Crystal & Symmetry & Theory & Result & experiment \\
\hline
NaTl3Se4 & I422 & r2SCAN, of the electrons alone, at long wavelengths & linear birefringence 0.428; index of refraction (n) 3.154 & - \\
Na₂BeZnP₂ & Ibam & r2SCAN, of the electrons alone, at long wavelengths & linear birefringence 0.399 & - \\
wolframite-type MgMoO4 & P2/c & HSE06, of the electrons alone, at long wavelengths & linear birefringence 0.220; index of refraction (n) 2.043 & MgMoO4 (C2/m): refractive index = 1.82 (powder, at 589 nm, least principal value, grain immersion in white light) \\
K₂TeSe₂ & Cmc2₁ & r2SCAN, of the electrons alone, at long wavelengths & linear birefringence 1.295; index of refraction (n) 2.767 & - \\
RhSi₃SbAs₂ & Cm & r2SCAN, of the electrons alone & linear birefringence 0.381; index of refraction (n) 4.380 & - \\
NaGeP & R3m & r2SCAN, of the electrons alone, at long wavelengths & linear birefringence 0.710; index of refraction (n) 3.001 & - \\
NaTlCl₃ & R3 & r2SCAN, of the electrons alone, at long wavelengths & linear birefringence 0.002; index of refraction (n) 1.810 & - \\
Ba(N₃)Cl & P2₁/m & HSE06, of the electrons alone, at long wavelengths & linear birefringence 0.324; index of refraction (n) 1.730 & - \\
CsSnIBr₂ & Pmc2₁ & r2SCAN, of the electrons alone & linear birefringence 0.746; index of refraction (n) 2.500 & - \\
cesium lead fluoride & R3m & r2SCAN, of the electrons alone, at long wavelengths & linear birefringence 0.006; index of refraction (n) 1.686 & CsPbF3 (Pm-3m): refractive index = 1.599 (powder, at 589 nm, grain immersion) \\
Tl2CdSnTe4 & I-42m & r2SCAN, of the electrons alone, at long wavelengths & linear birefringence 0.161; index of refraction (n) 3.430 & - \\
LiHgB3O6 & P21/c & HSE06, of the electrons alone, at long wavelengths & linear birefringence 0.217 & - \\
tin(II) oxalate & C2/c & r2SCAN, of the electrons alone, at long wavelengths & linear birefringence 0.159; index of refraction (n) 1.838 & - \\
α-zirconium nitride chloride & Pmmn & r2SCAN, of the electrons alone & linear birefringence 0.546; index of refraction (n) 2.217 & - \\
NaCaSb & Pnma & r2SCAN, of the electrons alone, at long wavelengths & linear birefringence 0.029; index of refraction (n) 2.893 & - \\
KTl₂BiCl₆ & R-3 & r2SCAN, of the electrons alone & linear birefringence 0.030; index of refraction (n) 1.820 & - \\